Computed values

According to r2SCAN+rVV10, NbO (Pm-3m) has an average volume per atom of 12 Å3/atom. Measurements on it find a volume of 12.44 Å³/atom (diffraction).
At the PET-OMat-S (machine-learned potential) level, RuPtAgAl (No. 216) shows an average volume per atom of 15 Å3/atom.
At the GGA-PBEsol level, CrNiTe2 (P-3m1) (-3% uniaxial strain along [11-20]) shows an average volume per atom of 19 Å3/atom.
At the GGA-PBE level, Sc2AlN3 (No. 139) shows an average volume per atom of 11 Å3/atom.
At the r2SCAN meta-GGA level, ScCu2InO4 (No. 12) shows an average volume per atom of 13 Å3/atom.
At the GGA-PBE level, rock-salt InN (Fm-3m) shows an average volume per atom of 13 Å3/atom. Experimentally, InN (P63mc) has a volume of 15.39 Å³/atom (diffraction).
At the PBE+D3(BJ) level, Sn3S2Se4 (No. 164) (33% unlike-species pairs, P-3m1 ordering) shows an average volume per atom of 24 Å3/atom.
At the GGA-PBE level, Ge3Si7 (Cm) (-1.6% uniaxial strain along [010]) shows an average volume per atom of 21 Å3/atom.